Computed values

rhombohedral Ba2LiNi (R3m, no. 160); rVV10+SOC; average DOS within approximately ±0.2 eV of the Fermi level: 1.029 states/eV per atom
parascandolaite (F3KMg), [001], [110] shear strain component = +3.38%; GLLB-SC; calculated smallest valence-to-conduction band gap at the same k-point: 13.28 eV
tetragonal Au3NbV2 (P4/mmm, no. 123), constrained to the NbV2Rh3 lattice; rVV10; average DOS within approximately ±0.2 eV of the Fermi level: 0.993 states/eV per atom
LaScCu2Ga2 (P-3m1), at 3 GPa; GGA-PBEsol; average DOS within approximately ±0.2 eV of the Fermi level: 0.664 states/eV per atom
ScNb2Mg (P4/mmm); HISS; mean Fermi speed: 3.801 10⁵ m/s
PbO2 (Pnma); r²SCAN+rVV10; average volume per atom: 13.1 Å³ per atom [experiment: PbO2 (P42/mnm): volume = 13.88 Å³/atom (diffraction)]
Ga7N2P2As3 (R3m), +1.5% biaxial strain in the (0001) plane; PBE0 (remark: doubtful: the k-points may have missed a band edge, or a crossing of bands); calculated Eg: 0.35 eV
rhombohedral ordered In0.75Ga0.25Te (R3m, no. 160); rVV10; average volume per atom: 35.7 Å³ per atom
MgNbGa2 (P4/mmm); r²SCAN; bulk modulus K: 110 GPa
monoclinic AsClI2Mg3 (Pm, no. 6); r²SCAN; mean nearest-neighbour (NN) distance of magnesium for a coordination number of 4: 2.658 angstrom
Mn2Fe4AlIn5 (I4/mmm); LDA; magnetic moment: 1.07 μB per atom
monoclinic AlInO3 (P2_1/m, no. 11); GGA-PBEsol; Debye temperature from elastic wave velocities: 508.1 K
tetragonal AcN4PZn2 (I-42m, no. 121), ε_biax = +2.25% in the (100) plane, all other strains zero; GGA-PBEsol; ε(0): 18.8
monoclinic La3Rb3S3SeTe2 (Cm, no. 8); HISS; minimum optical phonon frequency ω_min at the Γ point (imaginary modes negative): 54.00 cm-1
hexagonal BaMgOPo (P6_3mc, no. 186), (0001) in-plane biaxial strain of +2%; PET-MAD-S 1.6 (machine-learned potential); minimum optical phonon frequency ω_min at the Γ point (imaginary modes negative): 40.21 cm-1
trigonal Cl6CsSrTl (P312, no. 149); r²SCAN+SOC; electron band mass: 1.32 m0
hexagonal CuKTe (P6_3/mmc, no. 194); PET-OMat-S+D3(BJ) (machine-learned potential); average volume per atom: 27.5 Å³ per atom [experiment: volume = 28.57 Å³/atom (diffraction)]
CdCN2 (I-42d); optB88-vdW; average volume per atom: 17.0 Å³ per atom [experiment: CdCN2 (R-3m): volume = 13.10 Å³/atom (diffraction)]
orthorhombic AlLa2Si2 (Immm, no. 71); HSE; formation energy per atom: -0.73 eV atom⁻¹
trigonal PtSe4Ti (P-3m1, no. 164); LDA; average volume per atom: 20.0 Å³ per atom
trigonal Ca2DyO3 (P-3m1, no. 164); GGA-PBEsol; average DOS within approximately ±0.2 eV of the Fermi level: 0.907 states/eV per atom; degree of spin polarisation around EF: -84.52 %; maximum local spin moment: 4.528 Bohr magnetons
CuAlTe2 (Pm), at 0.5 GPa; rVV10; unit cell dimension a: 4.170 angstrom; b: 4.149 angstrom; c lattice constant: 6.131 angstrom; mass per unit volume: 5.415 g/cm3; average nearest-neighbor distance ⟨dNN⟩: 2.667 angstrom [experiment: CuAlTe2 (chalcopyrite, I-42d) at ambient pressure: density = 5.47 g/cm³ (298 K)]
tetragonal IrPd (P4/mmm, no. 123); HSE; calculated Eg: 0.00 eV
monoclinic Cd4Mg2SSe4Te (C2/m, no. 12), (001) in-plane biaxial strain of -2.25%; AM05; total energy per atom referenced to zero strain: 8.286 meV atom⁻¹; mean biaxial stress (tension positive): -2.692 GPa
Rb2MgI4 (I4/mmm); BLYP; average volume per atom: 48.9 Å³ per atom
3R-S2W, (0001) in-plane biaxial strain of +2.4%; HSE06+D3(BJ); calculated smallest valence-to-conduction band gap at the same k-point: 1.995 eV [experiment: unstrained S2W (3R, R3m): smallest direct gap = 2.06 eV (77 K, A exciton transition energy, exciton binding not added)]
tetragonal Cd3S4Sr (P4/mmm, no. 123); GGA-PBEsol; bulk modulus K: 70 GPa
Sr2ZnTeO6 (C2/m); r²SCAN+D4; ε(0): 16.4 [experiment: static permittivity = 14.1 (powder)]
CsRbThSrS4 (P2/m); r²SCAN; electron band mass: 0.69 m0
YBiO2S (P3m1), on the lattice of LaBiO2S; GGA-PBEsol (remark: without LO-TO splitting); highest Γ-point phonon frequency: 410 cm-1
monoclinic Pb4S2SnTe3 (Cm, no. 8); r²SCAN (remark: doubtful); hole eff. mass (directional harmonic avg.): 0.172 m0
monoclinic AgCuRb2Se4Zn2 (C2/m, no. 12), uniaxial strain ∥ [100]: -0.8%; DD-r²SCANH; calculated smallest valence-to-conduction band gap at the same k-point: 3.380 eV